DFT results

LDA run on Ti5W4Al [P4/mmm, #123] finished: density of states within about 0.2 eV of the Fermi level = 1.252 states/eV per atom
r2SCAN+D3(BJ) run on AlSe2 [P63/mmc] (remark: doubtful) finished: density of states within about 0.2 eV of the Fermi level = 0.326 states/eV per atom
r2SCAN run on La3NiN3 [P4/mmm, #123] finished: density of states within about 0.2 eV of the Fermi level = 0.357 states/eV per atom, shear modulus (Hill average) = 55.91 GPa, Young's modulus (Hill average) = 146.1 GPa, elastic constant C11 = 208.2 GPa, elastic constant C12 = 78.55 GPa, elastic constant C13 = 73.00 GPa
r2SCAN run on Hf2OsSi2 [C2/m, #12] finished: density of states within about 0.2 eV of the Fermi level = 0.332 states/eV per atom
r2SCAN+SOC run on PtPd2Zn6 [C2/m], -0.75% biaxial strain in the (001) plane finished: density of states within about 0.2 eV of the Fermi level = 0.246 states/eV per atom
HSE06 run on CrCoPt2 [P4/mmm, #123], biaxially strained by +4.5% in the (001) plane, cell otherwise fixed (remark: doubtful: the cells may be in different spin or electronic states, so their differences needn't come from the stated change) finished: density of states within about 0.2 eV of the Fermi level = 0.683 states/eV per atom, spin polarisation near the Fermi level = 7.14 %, largest spin moment on one atom = 3.676 μB, energy relative to the unstrained cell = 127.2 meV/atom, mean in-plane stress, positive in tension = 13.34 GPa
PBEsol run on Nb6MoPd [Cmmm, #65], at 12 GPa finished: density of states within about 0.2 eV of the Fermi level = 0.763 states/eV per atom
HSE06 run on VNi4S4 [I-42m, #121], constrained to the HfNi4S4 lattice finished: density of states within about 0.2 eV of the Fermi level = 0.606 states/eV per atom
WC run on MgIr2Sn2 [Pmmn, #59] finished: density of states within about 0.2 eV of the Fermi level = 0.417 states/eV per atom
PBEsol run on Nb2PtPd3 [Pmm2, #25], biaxially strained by +0.75% in the (100) plane finished: density of states within about 0.2 eV of the Fermi level = 0.605 states/eV per atom, energy relative to the unstrained cell = 2.083 meV/atom, mean in-plane stress, positive in tension = 3.051 GPa
TPSS run on Ni3S [C2/m, #12], at 15 GPa finished: density of states within about 0.2 eV of the Fermi level = 0.863 states/eV per atom
LDA run on Mo2Au [I4/mmm, #139] finished: density of states within about 0.2 eV of the Fermi level = 0.727 states/eV per atom, mean Fermi velocity = 5.594 10⁵ m/s
revTPSS run on Nb2Co3Cu [R-3m, #166], biaxially strained by +2% in the (10-10) plane, cell otherwise fixed finished: density of states within about 0.2 eV of the Fermi level = 1.447 states/eV per atom
r2SCAN run on TaPdHg2 [P4/mmm, #123] finished: density of states within about 0.2 eV of the Fermi level = 1.042 states/eV per atom, mean Fermi velocity = 3.324 10⁵ m/s
LDA run on Ta5WMn4 [P4/mmm, #123], at 12 GPa finished: density of states within about 0.2 eV of the Fermi level = 0.521 states/eV per atom
optB88-vdW run on delta-WN, +6.75% shear deformation between [0001] and [1-100] finished: density of states within about 0.2 eV of the Fermi level = 0.559 states/eV per atom, mean Fermi velocity = 6.231 10⁵ m/s, energy relative to the unstrained cell = 14.56 meV/atom, shear stress = 6.415 GPa
PBEsol run on NbW4Mo5 [P4/mmm, #123], ε_[001] = -1%, uniaxial (remark: doubtful) finished: density of states within about 0.2 eV of the Fermi level = 0.589 states/eV per atom
vdW-DF-C09 run on Hf2ReMn3 [R-3m] finished: density of states within about 0.2 eV of the Fermi level = 0.831 states/eV per atom, spin polarisation near the Fermi level = 29.31 %, largest spin moment on one atom = 1.204 μB
WC run on PtAl5 [P-3m1, #164], constrained to the NiAl5 lattice finished: density of states within about 0.2 eV of the Fermi level = 0.358 states/eV per atom
TASK run on CoRu7 [Fm-3m, #225], constrained to the CoNi7 lattice finished: density of states within about 0.2 eV of the Fermi level = 0.656 states/eV per atom, largest spin moment on one atom = 0.023 μB
PBEsol run on Co4CuAl5 [R-3m, #166], biaxially strained by +3% in the (0001) plane, cell otherwise fixed finished: density of states within about 0.2 eV of the Fermi level = 0.601 states/eV per atom, energy relative to the unstrained cell = 26.98 meV/atom, mean in-plane stress, positive in tension = 11.58 GPa
LDA run on TaNb4Ru5 [P2/m, #10], at 5 GPa finished: density of states within about 0.2 eV of the Fermi level = 0.658 states/eV per atom
PBEsol run on MnNiGa4 [P4/mmm], on the lattice of MnNiSi4 finished: density of states within about 0.2 eV of the Fermi level = 0.423 states/eV per atom, spin polarisation near the Fermi level = -13.62 %, largest spin moment on one atom = 1.841 μB
PBEsol run on BiNiO3 [Imma, #74] finished: density of states within about 0.2 eV of the Fermi level = 0.424 states/eV per atom, spin polarisation near the Fermi level = -11.08 %, largest spin moment on one atom = 0.298 μB; vs observed: BiNiO3 (P-1): ordered moment 1.76 μB (for Ni, 5 K, neutron powder diffraction)
HSE06 run on Pt4GeSi [P4/mmm, #123] finished: density of states within about 0.2 eV of the Fermi level = 0.185 states/eV per atom
revTPSS run on Zr3O [P6322] finished: density of states within about 0.2 eV of the Fermi level = 0.704 states/eV per atom
v2-sregTM run on CoPt2Cu2 [P-3m1, #164], constrained to the CoNi2Cu2 lattice finished: density of states within about 0.2 eV of the Fermi level = 0.603 states/eV per atom, spin polarisation near the Fermi level = -51.63 %, largest spin moment on one atom = 1.665 μB
r2SCAN run on FeCo3Pt [P2_1/m, #11], at 4 GPa finished: density of states within about 0.2 eV of the Fermi level = 0.720 states/eV per atom, spin polarisation near the Fermi level = -57.99 %, largest spin moment on one atom = 3.078 μB
HSE06 run on Hf2ZrO [Cc, #9], biaxially strained by +1% in the (001) plane finished: density of states within about 0.2 eV of the Fermi level = 0.223 states/eV per atom, energy relative to the unstrained cell = 3.248 meV/atom, mean in-plane stress, positive in tension = 2.922 GPa
MS-B86bl run on Ti5Mo4 [P-3m1, #164], biaxially strained by +2.4% in the (10-10) plane, cell otherwise fixed finished: density of states within about 0.2 eV of the Fermi level = 1.165 states/eV per atom
optB86b-vdW run on Na2FeH4 [I4/mmm, #139] finished: density of states within about 0.2 eV of the Fermi level = 0.501 states/eV per atom, spin polarisation near the Fermi level = -80.80 %
AM05 run on VCr2AlB4 [Pmmm, #47] finished: density of states within about 0.2 eV of the Fermi level = 0.376 states/eV per atom